First-principles data

With HSE, we obtain for K2HfHF5 (Amm2) (at 8 GPa) a unit-cell parameter a of 3.267 Å, a b-axis lattice constant of 10.68 Å, a cell length c of 6.253 Å, a theoretical density of 5.371 g/cm3, an avg. NN distance rNN of 2.169 Å and a shortest F–X distance (X in the first shell) of 2.051 Å.
Calculations on WReS2Te2 (Cm) (at 6 GPa) with r2SCAN+D3(BJ) yield a DOS near EF (about ±0.4 eV) of 0.186 states/eV per atom.
With SCAN+rVV10, we obtain for tetragonal TiTe3 (titanium tritelluride) (P4/mmm) (at the lattice parameters of SnTe3) a DOS near EF (about ±0.2 eV) of 0.506 states/eV per atom, a spin polarization near the Fermi level of 45.60 % and a largest single-site spin moment (m_max) of 1.684 μ_B.
Calculations on AlB4N5 (I-4) (-1.5% uniaxial strain along [001]) with GGA-PBEsol yield a hole effective mass (harmonic mean over directions) of 0.631 m0, an E_strained − E_unstrained of 2.484 meV per atom and an axial stress under uniaxial loading (tensile positive) of -7.641 GPa.
With r²SCAN, we obtain for MoTi5ZrN7 (R3m) a theoretical band gap Eg of 0.00 eV.
With DFT-LDA, we obtain for triclinic C12H12N2S2 (P-1) a hole effective mass (harmonic mean over directions) of 1.944 m0.
With HSE, we obtain for NaCl-type gallium telluride (+1.5% [001] uniaxial strain) a cell volume per atom of 25.0 A^3/atom. As measured, unstrained GaTe (C2/m) has a volume of 29.94 Å³/atom (diffraction).
With vdW-DF-C09, we obtain for orthorhombic CoFeSc (Imma) a DOS near EF (about ±0.2 eV) of 0.922 states/eV per atom, a spin polarization near the Fermi level of -35.18 % and a largest single-site spin moment (m_max) of 2.026 μ_B.
With WC, we obtain for tetragonal Al4GeNi5 (P4/mmm) a theoretical band gap Eg of 0.00 eV.
Calculations on tetragonal BaIrO4Sr (I4mm) with vdW-DF-C09 (remark: doubtful: it includes the strain energy of another functional's geometry) yield an energy difference ΔE with respect to the Cmcm ordered configuration of -8.120 meV per atom.
Calculations on orthorhombic CaP2SrZn (Cmc2_1) (ε_biax = -3% in the (001) plane) with GLLB-SC yield a theoretical band gap Eg of 1.95 eV.
With mBEEF, we obtain for HgGeSe (P3m1) (remark: doubtful: it includes the strain energy of another functional's geometry) a heat of formation of -0.03 eV/atom.
Calculations on Ti3VO8 (C222) (-1.5% biaxial strain in the (100) plane) with r²SCAN yield a (100) out-of-plane strain of 1.185 %.
With RPA@r2SCAN, we obtain for tetragonal RhTa (P4/mmm) (remark: doubtful: it includes the strain energy of another functional's geometry) a heat of formation of -0.48 eV/atom.
With HSE, we obtain for Rb2MgMnF6 (P4/mmm) (+1.5% biaxial strain in the (001) plane, other dimensions held) (remark: not the ground state) a largest single-site spin moment (m_max) of 4.656 μ_B, an E_strained − E_unstrained of 2.566 meV per atom and a mean biaxial stress (tension positive) of 2.251 GPa.
Calculations on Sc4CSeS2 (P-1) (+2.4% biaxial strain in the (001) plane, other dimensions held) with GGA-PBEsol yield a DOS near EF (about ±0.4 eV) of 0.347 states/eV per atom, an E_strained − E_unstrained of 15.08 meV per atom and a mean biaxial stress (tension positive) of 5.750 GPa.
Calculations on RuCoNiAl3 (P-3m1) (P-3m1 order with 100% unlike pairs) with DFT-LDA yield a DOS near EF (about ±0.4 eV) of 0.434 states/eV per atom.
Calculations on MoAl2 (I4/mmm) with DFT-LDA yield a DOS near EF (about ±0.2 eV) of 0.898 states/eV per atom and a mean magnitude of the group velocity on the Fermi surface of 3.075 10⁵ m/s.
With GGA-PBEsol, we obtain for trigonal MgO3Zn2 (P3m1) a heat of formation of -1.89 eV/atom.
Calculations on LiNbO3-type zinc metastannate (+1.2% [1-100] uniaxial strain) with r²SCAN yield a theoretical band gap Eg of 1.92 eV. As measured, unstrained ZnSnO3 (R3c) has a band gap of 3.4 eV.
With HSE, we obtain for TaAu (Cmme) (remark: doubtful: it includes the strain energy of another functional's geometry) a heat of formation of -0.10 eV/atom.
With PET-OMat-S (machine-learned potential), we obtain for orthorhombic MgSe3Sn2 (Immm) a cell volume per atom of 25.8 A^3/atom.
Calculations on tetragonal Al4PtSn (P4/mmm) with BEEF-vdW yield a heat of formation of -0.30 eV/atom.
With r²SCAN, we obtain for orthorhombic GeNbV2 (Ama2) a theoretical density of 7.605 g/cm3, an avg. NN distance rNN of 2.483 Å, a unit-cell parameter a of 4.917 Å, a b-axis lattice constant of 6.844 Å, a cell length c of 6.940 Å and an average nearest-neighbor distance at the 12-coordinate Ge site of 2.733 Å.